DFT results

When Sn4Ge2S3Te3 [No. 10] (P = 1.5 GPa) is calculated with r²SCAN, the lattice constant a is 7.302 Å, the lattice constant b is 4.150 Å, the lattice constant c is 10.47 Å, the density is 5.752 g/cm³, the mean distance to the nearest neighbour is 2.816 Å and the shortest distance from S to its first shell of neighbours is 2.682 Å. We ran r²SCAN on Mg2Pt4B [No. 65] ((001)-plane biaxial strain: -1%) and found that its volume is 14.7 Å³ per atom. When CrRhPd6 [No. 123] is calculated with r²SCAN (remark: not the ground state; doubtful), the transverse speed of sound in a polycrystal is 2.472 km/s and the elastic Debye temperature is 336.6 K. When GeAsSe [No. 52] ((001)-plane biaxial strain: +1.5%) is calculated with HSE06+D3(BJ), the computed smallest direct gap is 2.267 eV. We ran LAK on MnNi6Ga [No. 123] (uniaxially strained by -2.4% along [001], zero transverse strain) (remark: doubtful) and found that its energy relative to the unstrained cell is 4.144 meV/atom and its uniaxial stress, positive in tension is -5.321 GPa. We ran r²SCAN on Zr5Au3 [No. 123] and found that its volume is 20.8 Å³ per atom. We ran rVV10 on C36H30N4 [No. 2] and found that its volume is 9.5 Å³ per atom. In experiments on C36H30N4 (P-1), the volume is 10.29 Å³/atom (296 K, diffraction). We ran r²SCAN on PbZrO3 [No. 167] (in the CaZrO3 lattice) and found that its computed band gap is 3.24 eV. We ran SG4 on kesterite Cu2ZnSnS4 (-2.4% strain applied along the [110] axis) and found that its computed band gap is 0.18 eV. We ran r²SCAN on CrPt4AuP [No. 123] (in the CrPt4CoP lattice) and found that its density of states within about 0.2 eV of the Fermi level is 0.606 states/eV per atom, its spin polarisation near the Fermi level is 66.31 %, its shear modulus (Hill average) is 71.74 GPa, its Young's modulus (Hill average) is 198.3 GPa, its elastic constant C11 is 347.0 GPa and its elastic constant C12 is 281.5 GPa. We ran GGA-PBEsol on SiGe5O12 [Cm] and found that its computed band gap is 3.46 eV. We ran LDA on HfSnSe2Te2 [No. 156] (P = 1.5 GPa) and found that its density of states within about 0.2 eV of the Fermi level is 0.236 states/eV per atom. When GeH3BCl5NSi [No. 11] is calculated with HSE12, the computed band gap is 6.85 eV. When C16H22Br6F2N2Sn [No. 2] is calculated with rVV10, the shear modulus (Hill average) is 3.53 GPa, the Young's modulus (Hill average) is 9.70 GPa and the Poisson's ratio (Hill average) is 0.374. We ran HSE on Mg4ZnCdO6 [No. 5] (+1% strain applied along the [010] axis) and found that its computed smallest direct gap is 3.992 eV, its hole mass (harmonic mean over directions) is 0.895 m_e, its energy relative to the unstrained cell is 0.725 meV/atom and its uniaxial stress, positive in tension is 2.486 GPa. We ran CHGNet 0.3.0 (machine-learned potential) on Nb5Ir7 [No. 25] (+2.4% strain applied along the [010] axis) and found that its energy relative to the unstrained cell is 2.388 meV/atom and its uniaxial stress, positive in tension is 1.879 GPa. When Ti2SiCrC4 [No. 156] is calculated with r²SCAN, the elastic constant C13 is 117.3 GPa, the elastic constant C33 is 305.4 GPa, the elastic constant C44 is 49.57 GPa, the largest spin moment on one atom is 1.841 μB, the Poisson's ratio (Hill average) is 0.327 and the longitudinal speed of sound in a polycrystal is 8.464 km/s. When Tl2PbGe2Te4 [C2/m] is calculated with BEEF-vdW, the computed band gap is 0.36 eV. We ran HSE on Hg2Be5S7 [I-4m2] (remark: without LO-TO splitting) and found that its highest zone-center phonon frequency is 637 cm⁻¹. When Ca3Al3Sn2TaO14 [No. 150] is calculated with GGA-PBEsol, the computed band gap is 2.99 eV. We ran r²SCAN on cubic antiperovskite Ca3GeO and found that its onset of strong absorption (10 per μm) is 1.120 eV, its reflectance at 589 nm is 34.75 %, its refractive index at 589 nm is 3.314, its extinction coefficient at 589 nm is 1.306, its refractive index at 193 nm is 1.113 and its extinction coefficient at 193 nm is 1.433. When Ti4Fe5Ga [P4/mmm] is calculated with PET-OMat-S (machine-learned potential), the shear modulus (Hill average) is 95.41 GPa, the Young's modulus (Hill average) is 242.3 GPa, the elastic constant C11 is 330.2 GPa, the elastic constant C12 is 99.02 GPa, the elastic constant C13 is 94.29 GPa and the elastic constant C33 is 344.2 GPa. When C5OsSe5 [C2/c] is calculated with r²SCAN+rVV10, the hole mass (harmonic mean over directions) is 1.065 m_e. We ran r²SCAN on ScSiO [No. 166] and found that its computed band gap is 0.33 eV. We ran HISS on PuIn2 [No. 65] (remark: not the ground state) and found that its density of states within about 0.4 eV of the Fermi level is 0.330 states/eV per atom and its largest spin moment on one atom is 4.997 μB. We ran TASK on TiSeO [No. 144] (in the GeSeO lattice) and found that its computed smallest direct gap is 1.951 eV. We ran LDA on CsTlIn2ICl3 [No. 6] (remark: doubtful: it includes the strain energy of another functional's geometry) and found that its formation energy is -1.11 eV per atom. When Sr4BaO5 [I4/m] is calculated with rigid-ion Morse (force field), the elastic constant C44 is 25.23 GPa, the Poisson's ratio (Hill average) is 0.272, the longitudinal speed of sound in a polycrystal is 4.792 km/s, the transverse speed of sound in a polycrystal is 2.683 km/s and the elastic Debye temperature is 340.7 K. When ordered PbSe0.8Te0.2 [No. 187] is calculated with GGA-PBEsol, the mean electron effective mass is 0.21 electron masses. When Pd5P [No. 67] is calculated with vdW-DF3-opt1, the density of states within about 0.4 eV of the Fermi level is 0.900 states/eV per atom. We ran PBEsol+D3(BJ) on BaCaP [No. 129] and found that its formation energy is -0.93 eV per atom. We ran LAK on Mn2AlPt [No. 123] (remark: not the ground state) and found that its formation energy is -0.61 eV per atom.